Computed values

crystal	symmetry	case	functional	result	measured
Tl3PBr6	Fm-3m	at 1 GPa	DFT-PBE	unit cell dimension a 11.11 angstrom; density ρ 5.446 g/cm3; average nearest-neighbour interatomic distance 2.876 angstrom; average first-shell bond length around the Tl site 3.746 angstrom	-
Mn3Sn	No. 139	-	DFT-PBEsol	unit cell dimension a 3.863 angstrom; lattice parameter c 7.308 angstrom; density ρ 8.635 g/cm3; average nearest-neighbour interatomic distance 2.659 angstrom; shortest Sn nearest-neighbour distance 2.659 angstrom; maximum first-shell bond length around tin 2.731 angstrom	-
GaAl3N4	No. 215	at 8 gigapascals	DFT-PBEsol	unit cell dimension a 4.355 angstrom; density ρ 4.157 g/cm3; average nearest-neighbour interatomic distance 1.879 angstrom; shortest Ga nearest-neighbour distance 1.926 angstrom; maximum first-shell bond length around gallium 1.926 angstrom; ΔV/V_0 -3.671 %	-
Y3Ni13B2	No. 191	under biaxial strain of +0.5% in the (0001) plane	DFT-PBEsol	unit cell dimension a 4.899 angstrom; lattice parameter c 10.74 angstrom; density ρ 7.817 g/cm3; average nearest-neighbour interatomic distance 2.303 angstrom; shortest B nearest-neighbour distance 2.021 angstrom; maximum first-shell bond length around boron 2.021 angstrom	unstrained Y3Ni13B2 (P6/mmm): a = 4.958 Å (298 K)
15R-ZnS	No. 160	at 3 gigapascals	DFT-PBEsol	unit cell dimension a 3.740 angstrom; lattice parameter c 45.92 angstrom; density ρ 4.364 g/cm3; average nearest-neighbour interatomic distance 2.291 angstrom; shortest Zn nearest-neighbour distance 2.290 angstrom; maximum first-shell bond length around zinc 2.296 angstrom	ZnS (15-layer polytype, R3m) at ambient pressure: a = 3.83, c = 46.88 Å (single crystal, single-crystal X-ray diffraction); ZnS (α, wurtzite, P63mc) at ambient pressure: density 4.08 g/cm³
TaCoAl10	No. 148	-	DFT-PBEsol	unit cell dimension a 4.909 angstrom; lattice parameter c 26.14 angstrom; density ρ 4.654 g/cm3; average nearest-neighbour interatomic distance 2.674 angstrom; shortest Ta nearest-neighbour distance 2.768 angstrom; maximum first-shell bond length around tantalum 2.834 angstrom	-
wurtzite ZnSe	P63mc	+1% uniaxial strain along [0001]	DFT-PBEsol	unit cell dimension a 3.964 angstrom; lattice parameter c 6.595 angstrom; density ρ 5.342 g/cm3; average nearest-neighbour interatomic distance 2.440 angstrom; shortest Se nearest-neighbour distance 2.440 angstrom; maximum first-shell bond length around selenium 2.452 angstrom	unstrained ZnSe (hexagonal, P63mc): a = 3.996, c = 6.53 Å; unstrained ZnSe (wurtzite, P63mc): density 5.26 g/cm³ (300 K)
NbOCl3	No. 136	at 1.5 gigapascals	r2SCAN+D3(BJ)	unit cell dimension a 10.57 angstrom; lattice parameter c 3.780 angstrom; density ρ 3.383 g/cm3; average nearest-neighbour interatomic distance 2.180 angstrom	NbOCl3 (P42/mnm) at ambient pressure: a = 10.87, c = 3.96 Å (diffraction); NbOCl3 (P42/mnm) at ambient pressure: density 3.05 g/cm³